Calculated properties

* La2CH2 in I-4m2: r2SCAN volume 26.3 Å³ per atom
* Be2KBO3F2 in R32, R32 starting configuration: PBEsol volume 11.8 Å³ per atom; vs experiment: volume 11.78 Å³/atom (diffraction)
* Sn3TiS8 in R-3m, -1% [1-100] uniaxial strain: HSE06 calculated band gap 1.36 eV
* VMnLiF6 in P42nm: MACE-MPA-0 (machine-learned potential) volume 12.6 Å³ per atom; vs experiment: volume 11.72 Å³/atom (293 K, diffraction)
* Ru3VZr2Si3 in Amm2: PBEsol longest distance from V to its first shell of neighbours 3.013 Å
* HfLi8O6 in R-3: LDA calculated band gap 5.27 eV
* In2B2PBi3 in Pmm2: PET-MAD-S 1.6 (machine-learned potential) (remark: doubtful: it relaxed to a cell whose proportions differ from the given one's by over 8%) volume 27.0 Å³ per atom
* Ga4PN3 in P-43m, P = 10 GPa: r²SCANh calculated band gap 0.71 eV
* caesium antimonide in Fm-3m, P = 2 GPa: HSE06@PBE calculated band gap 1.45 eV; vs experiment: Cs3Sb (DO3, Fm-3m) at ambient pressure: band gap 1.6 eV
* Cd4SSe2Te in Pm: Stillinger-Weber (force field) shear modulus (Hill average) 29.16 GPa, Young's modulus (Hill average) 73.67 GPa
* SnGeSi2O8 in Cmm2, -3% [100] uniaxial strain: HSE06@PBE calculated band gap 4.18 eV
* Ga2PN in P-4m2, P = 2 GPa: PBE (remark: without LO-TO splitting) highest zone-center phonon 487 cm⁻¹
* Ni2PdRuGe4 in Pm, +1.5% biaxial (001) strain at constant perpendicular cell length: r2SCAN mean distance to the nearest neighbour 2.423 Å, shortest distance from Ge to its first shell of neighbours 2.382 Å, longest distance from Ge to its first shell of neighbours 2.930 Å
* ZnSiN2 in P-6m2, at 1.5 GPa: PBE+rVV10L density of states within about 0.2 eV of the Fermi level 0.268 states/eV per atom, mean Fermi velocity 5.106 10⁵ m/s
* WCo in Pm-3m: LDA (VWN) magnetic moment 0.00 μB per atom
* α-rhodium sesquioxide, (10-10) plane strained biaxially by +1.5%: HSE06@PBE calculated smallest direct gap 2.073 eV; vs experiment: unstrained Rh2O3 (III, Pbca): band gap 1.2 eV
* HfZrO4 in P21/m, -1.5% biaxial strain in the (010) plane, other dimensions held: PBE mean distance to the nearest neighbour 2.065 Å, shortest distance from Hf to its first shell of neighbours 2.055 Å, longest distance from Hf to its first shell of neighbours 2.070 Å
* rocksalt lead(II) selenide: PBE volume 29.9 Å³ per atom; vs experiment: volume 28.71 Å³/atom (diffraction)
* Al3Mn in Pm-3m: PET-OMat-S (machine-learned potential) formation energy -0.18 eV per atom; vs experiment: Al3Mn (phase not stated): formation enthalpy -15.3 kcal/mol (298 K)
* WTaN2 in P3m1: PBEsol volume 12.3 Å³ per atom
* AlInPAs in Pmm2, (001) plane strained biaxially by +1.5%: PW91 volume 25.1 Å³ per atom
* wurtzite BP in P63mc: r2SCAN (remark: doubtful: it includes the strain energy of another functional's geometry) formation energy -0.47 eV per atom; vs experiment: BP (phase not stated): formation enthalpy -27.6 kcal/mol (298 K, crystalline, fluorine bomb calorimetry)
* Hf5Nb3N8 in P2/m: PBEsol density of states within about 0.4 eV of the Fermi level 0.319 states/eV per atom
* BYNO in Fm-3m: r2SCAN volume 15.1 Å³ per atom; vs experiment: volume 14.99 Å³/atom (diffraction)
* CoNiAl2 in Pm, -1.6% biaxial strain in the (001) plane: PBEsol magnetic moment 0.07 μB per atom
* GeSi3 in Cm, +1% uniaxial strain along [001]: PBE volume 23.1 Å³ per atom
* SnHgSe2 in R-3m: PET-OMat-S (machine-learned potential) volume 26.0 Å³ per atom
* NiPt3Co2 in C2/m, (001) plane strained biaxially by -1.5%: PET-OMat-S (machine-learned potential) volume 13.3 Å³ per atom
* fluorite-type chromium dihydride: PBEsol (remark: not the ground state; doubtful) volume 5.5 Å³ per atom
* ordered W0.5Mo0.5S2 in Cm, -3.6% biaxial (100) strain at constant perpendicular cell length: PBE hole mass (harmonic mean over directions) 0.845 m_e
* ordered Cs0.25K0.75Cl in Pm-3m, (001) plane strained biaxially by +1.6%: WC calculated smallest direct gap 4.513 eV
* zinc-blende GaAs in F-43m, +3% uniaxial strain along [110]: GFN1-xTB (tight binding) energy relative to the unstrained cell 4.764 meV/atom, uniaxial stress, positive in tension 2.088 GPa